Computed values

Crystal & Space group & Case & Method & Remark & Calculated bandgap [eV] & experiment \\
\hline
AgCu$_2$Sn & R3m & 8 GPa & r2SCAN & - & 0.00 & - \\
yttrium disilicate & C2/m & fixed Sc$_2$Si$_2$O$_7$ cell & B3LYP & - & 7.36 & - \\
MgZn$_5$O$_6$ & P3m1 & - & HSE06@PBE & - & 2.69 & - \\
In$_3$GaAs$_3$Bi & Amm2 & - & PBEsol & - & 0.00 & - \\
Ba$_3$ZrTi$_2$O$_9$ & Cmmm & ε_[100] = +3%, uniaxial & LAK & - & 2.41 & - \\
Sb$_4$S$_3$SeTe$_2$ & - & 2D sheet, uniaxially strained in-plane by +1.2%, normal to a shortest lattice vector & HSE06@PBE & - & 1.04 & - \\
wurtzite zinc oxide & - & biaxially strained by -0.8% in the (0001) plane & r2SCAN & - & 1.23 & unstrained ZnO (wurtzite, P63mc): band gap 3.2 eV \\
B2 cesium chloride & - & - & PBE & - & 5.02 & band gap 8.3 eV (CsCl type, mostly low-temperature values) \\
Mo2CrN3 & Cmc21 & +2.4% biaxial strain in the (001) plane, other dimensions held & AM05 & - & 0.00 & - \\
TaVO5 & Pm & on the lattice of TaNbO5 & PBE+U & - & 0.58 & - \\
cadmium pyroborate & P-1 & biaxially strained by +1.5% in the (010) plane & HSE06 & - & 4.04 & - \\
ordered InSb$_{0.5}$As$_{0.5}$ & P-4m2 & - & revPBE & - & 0.00 & InSb0.5As0.5 (alloy, zinc blende, F-43m): band gap 0.11 eV (film, 5 K, magneto-infrared transmission) \\
ZrSi$_5$N$_8$ & Pm & biaxially strained by -1.6% in the (100) plane & HSE06@PBE & - & 3.97 & - \\
WMoSe4 & - & sheet & PBEsol & doubtful: the gap is so narrow that the bands may be crossed or inverted & 0.02 & - \\
Hf$_2$TiNbN$_4$ & Pmmm & - & revTPSS & - & 0.00 & - \\
In4SSeTe4 & No. 12 & - & LDA & - & 0.00 & - \\
rock-salt strontium selenide & Fm-3m & - & LAK & - & 2.87 & band gap 3.81 eV (NaCl type, single crystal, 2 K, indirect, X conduction band to Γ valence band) \\
WMoS4 & - & sheet & PBE & doubtful: the gap is so narrow that the bands may be crossed or inverted & 0.02 & - \\
FePtPdNi & Pmmm & - & MS2 & - & 0.00 & - \\
tin monophosphide & P6$_3$/mmc & relaxed from the NiAs structure type & LDA & - & 0.00 & - \\
W$_3$SnSSe$_7$ & P3m1 & biaxially strained by -2.4% in the (0001) plane & LDA & - & 0.00 & - \\
beta-zinc diphosphide & - & - & HSE06 & - & 1.51 & band gap 1.6 eV (a direct gap, at an unstated temperature, from exciton absorption spectra) \\
Cu2Al2SbPCl2 & C2 & -1.6% biaxial strain in the (100) plane & HSE06 & - & 1.89 & - \\
ordered Zr$_{0.5}$Hf$_{0.5}$O$_2$ & P2/c & - & HSE06@PBE & - & 6.01 & - \\